Calculations on Zr2SnSe6 (P-31m) with optB88-vdW yield a net spin moment of 0.0 μB/atom.
Calculations on KRa2Nb3O10 (Pm) with HSE06 yield a net spin moment of 0.0 μB/atom.
Calculations on Ba2FeMoO6 (I4/mmm) with r²SCAN+U yield a net spin moment of 0.0 μB/atom. When Ba2FeMoO6 (Fm-3m) is measured, the saturation moment per atom is 0.37 μB (polycrystal, 8 K, SQUID magnetometry).
Calculations on NbSI (F-43m) with r²SCAN+rVV10 (remark: the magnetic order is undecided) yield a net spin moment of 0.2 μB/atom.
Calculations on Re5Os2B4 (R-3m) with r²SCAN yield a net spin moment of 0.0 μB/atom.
With r²SCAN, we obtain for bixbyite lutetia a net spin moment of 0.0 μB/atom.
With r²SCAN+D3, we obtain for NbNBr (Pmmn) a net spin moment of 0.0 μB/atom.
With r²SCAN, we obtain for ZrWC2 (R-3m) a net spin moment of 0.0 μB/atom.
With r²SCAN, we obtain for Lu2ScRhC4 (C2/m) a net spin moment of 0.0 μB/atom.
With HSEsol, we obtain for KNa2Be3Sb3 (P-62m) a net spin moment of 0.0 μB/atom.
Calculations on Y7Te8I5 (Imm2) with r²SCAN+rVV10 yield a net spin moment of 0.0 μB/atom.
Calculations on Tb6OsIr (Pmc21) with r²SCAN (remark: 4f moments left out) yield a net spin moment of 0.0 μB/atom.
Calculations on Ti5CuSn3 (P63/mcm) with r²SCAN yield a net spin moment of 0.3 μB/atom.
Calculations on YSbAs (P-1) with r²SCAN yield a net spin moment of 0.0 μB/atom.
With r²SCAN+U, we obtain for Mn2MoO4 (Fd-3m) a net spin moment of 1.1 μB/atom.
With PBE0, we obtain for BaPb2F6 (P-3m1) a net spin moment of 0.0 μB/atom.
With HSEsol, we obtain for Rb2Al2Se3S (C2/c) a net spin moment of 0.0 μB/atom.
Calculations on Rb2CuVS4 (C2) with r²SCAN+rVV10 yield a net spin moment of 0.0 μB/atom.
Calculations on MnNiIn (P63/mmc) with r²SCAN yield a net spin moment of 1.4 μB/atom.
With PBEsol, we obtain for Mn2Hg15S3 (P-6m2) (remark: the magnetic order is undecided) a net spin moment of 0.2 μB/atom.
Calculations on CsAlSe2 (C2/c) with r²SCAN yield a net spin moment of 0.0 μB/atom.
Calculations on LiEuBi (Pnma) with r²SCAN yield a net spin moment of 2.3 μB/atom.
Calculations on zinc selenite (ZnSeO3) (Pnma) with HSE06 yield a net spin moment of 0.0 μB/atom.
With r²SCAN, we obtain for Sr2Bi2O3S2 (C2) a net spin moment of 0.0 μB/atom.